First-principles data

When K2HfI6 (P-3) is calculated with HSE06, the theoretical E_gap is 3.19 eV.
When Cs₃Re₃S₄I₄ (Fm-3m, cubic) is calculated with r²SCAN+rVV10, the atomic volume is 35.2 Å³ per atom. Measurements on it find a volume of 35.50 Å³/atom (diffraction).
We ran r2SCAN on Mg3Ti3CdC2 (R3m) and found that its net spin moment is 0.00 μB/atom.
When LuInF₆ (R-3, rhombohedral) is calculated with r²SCAN+rVV10, averaged at 300 K, the mean hole effective mass m_h* is 19.54 m0.
When K₂Be₃S₄ (Ibam, orthorhombic) is calculated with r2SCAN, the formation energy per atom is -1.31 eV/atom.
When MgO: MgO with 1 B, 1 C and 1 H added, and 1 O removed, in charge state +2, structure eac35e is calculated with our DFT code (PBEsol), the energy relative to the initial configuration is -2.12 eV.
We ran r²SCAN+rVV10 on K₂Te₂S (Cc, monoclinic) and found that its net spin moment is 0.00 μB/atom.
We ran r2SCAN on Ge: germanium with 1 F and 1 Ge added, in charge state +1, structure e71005 and found that its energy relative to the initial configuration is -1.44 eV.
We ran VASP (PBE, initial state) on the NC-Si(NH)-O-Si-Br dimer configuration at ε = +1% and found that its ΔE_B(N 1s) is -0.53 eV, its shift in 2p binding energy of the Si atom on the left is 0.60 eV and its ΔBE(Si 2p, right atom) is 0.94 eV.
We ran PBE on the (001) surface of Ba3Ca2ThSi3 (P4/nmm) and found that its surface energy γ is 0.30 J/m².
We ran r2SCAN on hafnium tungstate (HfW₂O₈) (P-3m1, trigonal) and found that its maximum eigenvalue of the hole effective-mass tensor is 6.43 m0, its energy separation to the next band at the valence band maximum is 0.22 eV, its minimum CB to CB+1 separation ΔE_min around the CBM is 0.00 eV and its minimum VB1–VB2 splitting over states near the VBM is 0.00 eV.
We ran our DFT code (PBEsol) on Si: silicon with 1 As and 1 B added, and 1 Si removed, in charge state −1, structure ed2117 and found that its energy relative to the initial configuration is -0.49 eV.
When CuTcO₄ (Fd-3m, cubic) is calculated with r2SCAN, the volumetric mass density is 4.83 g/cm³, the decomposition energy ΔE_d (compound minus competing phases) is 53 meV atom⁻¹ and the cohesive energy is 4.82 eV/atom.
We ran r²SCAN+U on La₂MoO₆ (I-42m, tetragonal) and found that its volumetric mass density is 5.23 g/cm³ and its decomposition energy ΔE_d (compound minus competing phases) is 85 meV atom⁻¹.
We ran r2SCAN on C: diamond with 1 C and 3 H added, in charge state +1, structure c6eec4 and found that its energy relative to the initial configuration is -2.67 eV.
We ran DD-r²SCANH on lithium metasilicate (Li₂SiO₃) (Cmc2₁, orthorhombic) and found that its theoretical E_gap is 9.62 eV.